Calculated properties

tetragonal AlO4Ta (P-4m2) (under 4 GPa) was studied in DFT-PBE, where its cell volume per atom equals 9.9 Å³ per atom. When AlO4Ta (C2/m) at ambient pressure is measured, the volume is 11.73 Å³/atom (diffraction). Within DFT-PBE, full-Heusler MnRu2Si (remark: not the ground state) is found to have a magnetic moment per atom of 0.75 μB per atom. orthorhombic N2TiVW2 (C222_1) ((001) plane strained biaxially by -1%) was studied in PET-OMat-S (machine-learned potential), where its strain-induced change in total energy equals 2.673 meV/atom and its direction-averaged in-plane stress σip (positive for tension) equals -3.707 GPa. Within PBE+D3(BJ), tetragonal CdP2 (remark: doubtful: it includes the strain energy of another functional's geometry) is found to have a heat of formation of -0.09 eV per atom. Within DFT-PBEsol, an atomically thin sheet of AlGaIn4Se3Te3 (biaxial in-plane strain ε = +0.75%) (remark: doubtful) is found to have an ionization energy of 5.52 eV. Ga4AlAs4Sb (Imm2) was studied in DFT-PBEsol, where its cell volume per atom equals 24.4 Å³ per atom. cubic InO3Sc (Pm-3m) was studied in DFT-HSE06, where its calculated E_gap equals 0.00 eV. alpha-BLiO2 was studied in DFT-r2SCAN, where its cell volume per atom equals 9.1 Å³ per atom. When it is measured, the volume is 9.26 Å³/atom (diffraction). monoclinic MoNbW2 (P2/m) (+2% biaxial strain in (001), no Poisson relaxation) was studied in DFT-PBEsol, where its DOS near EF (about ±0.2 eV) equals 0.431 states/eV per atom, its Fermi velocity averaged over the Fermi surface equals 7.422 10⁵ m/s, its strain-induced change in total energy equals 23.26 meV/atom and its direction-averaged in-plane stress σip (positive for tension) equals 11.39 GPa. Within rev-vdW-DF2, trigonal C2Ge5Pb (P3m1) is found to have a cell volume per atom of 18.0 Å³ per atom. Within PET-OMat-S (machine-learned potential), Li6NBi (P-6m2) is found to have a heat of formation of -0.23 eV per atom. Within LAK, rhombohedral Au2Cl3 (R-3c) (remark: doubtful: it includes the strain energy of another functional's geometry) is found to have a heat of formation of -0.18 eV per atom.